Calculated properties

According to SevenNet-0 (machine-learned potential), monoclinic PbSi3Sn6 (Cm, #8) has a volume of 31.8 Å³/atom.

According to PBE, trigonal MgS2SeZn2 (P3m1, #156) (at 4 gigapascals) has a lattice constant a of 3.897 Å, a lattice constant c of 9.572 Å, a density of 3.932 g/cm³, a mean distance to the nearest neighbour of 2.347 Å, a shortest distance from Se to its first shell of neighbours of 2.416 Å and a longest distance from Se to its first shell of neighbours of 2.539 Å.

At the r²SCAN level, orthorhombic NiO6Si2Tl2 (Fdd2, #43) shows a net magnetic moment of 0.18 μB/atom.

At the PBEsol level, rhombohedral F4InNa (R-3m, #166) shows a bulk modulus of 63 GPa.

According to PET-OMat-S (machine-learned potential), tetragonal Bi3Eu (P4/mmm, #123) (under biaxial strain of +1.5% in the (001) plane, other dimensions fixed) has an energy relative to the unstrained cell of 4.233 meV/atom and a mean in-plane stress, positive in tension of 1.346 GPa.

According to MS2, Janus SSeSn (P3m1, #156) (under biaxial strain of +1.5% in the (0001) plane, other dimensions fixed) has a hole mass (harmonic mean over directions) of 0.601 m_e.

According to PBEsol, rhombohedral C2SiTa (R3m, #160) has a formation energy of 0.09 eV/atom.

At the PBEsol level, BaSrIrO4 (I4mm) (remark: doubtful) shows a net magnetic moment of 0.03 μB/atom.

At the r²SCAN+rVV10 level, orthorhombic ordered Hf0.5Zr0.5NbO4 (Pmm2, #25) (remark: doubtful) shows a density of states within about 0.4 eV of the Fermi level of 0.509 states/eV per atom.

According to r²SCAN, GaAlN2 (P3m1) has a computed smallest direct gap of 3.533 eV.

At the PBE0@PBE level, a two-dimensional crystal of gallium selenide (under an in-plane biaxial strain of -0.8%) shows a computed smallest direct gap of 3.975 eV.

At the LDA level, InS (R3m) (on the lattice of InSe) (remark: doubtful: the gap is so narrow that the bands may be crossed or inverted) shows a computed smallest direct gap of 0.112 eV. Experiment gives unstrained InS (orthorhombic, Pnnm) a smallest direct gap of 2.58 eV (single crystal, 10 K, optical absorption).

At the PET-OMat-S+D3(BJ) (machine-learned potential) level, tetragonal O6ScSr2Ta (P4/mmm, #123) (+3.6% [110]/[001] shear strain) shows an energy relative to the unstrained cell of 3.768 meV/atom and a shear stress of 2.512 GPa.

At the vdW-DF-cx level, cubic Cl3HgK (Pm-3m, #221) shows a bulk modulus of 44 GPa.

According to rev-vdW-DF2, Sc3AlB2N6 (Amm2) has a volume of 11.5 Å³/atom.

According to PBE, PrFe4Ni5Sn2 (P4/mbm) has a lattice constant a of 8.385 Å and a lattice constant c of 4.892 Å.

According to revTPSS, HgIn2Te4 (Ama2) (remark: doubtful: it includes the strain energy of another functional's geometry) has an energy relative to the I-4 order of 12.38 meV/atom.

According to HSE06, monoclinic ferrous metasilicate (C2/c, #15) (FM) has a net magnetic moment of 0.80 μB/atom.

According to PET-MAD-S 1.6 (machine-learned potential), InAlAsSb (R3m) (on the lattice of InGaAsSb) has a bulk modulus of 54 GPa.

According to GFN1-xTB (tight binding), trigonal ordered Sn0.2Si0.8C (P3m1, #156) (+1.5% isotropic strain within the (0001) plane) has a hole mass (harmonic mean over directions) of 1.273 m_e, an energy relative to the unstrained cell of 7.798 meV/atom and a mean in-plane stress, positive in tension of 6.970 GPa.

According to PBE, tetragonal Cu2O4PbTi (I-4m2, #119) (at 10 gigapascals) has a change in volume of -7.276 %.

According to GW (G0W0 from PBE), HfO2 (P42/nmc) has a computed smallest direct gap of 6.245 eV. In experiments on HfO2 (monoclinic, P21/c), the smallest direct gap is 5.61 eV (powder, 300 K, diffuse reflectance).

At the SevenNet-0 (machine-learned potential) level, rhombohedral Ge4PbSe3Te2 (R3m, #160) (+1.2% isotropic strain within the (0001) plane) shows an energy relative to the unstrained cell of 1.660 meV/atom and a mean in-plane stress, positive in tension of 0.820 GPa.

According to PBE, orthorhombic BiH6NbZr2 (Amm2, #38) (at 1.5 gigapascals) has a density of states within about 0.2 eV of the Fermi level of 0.400 states/eV per atom.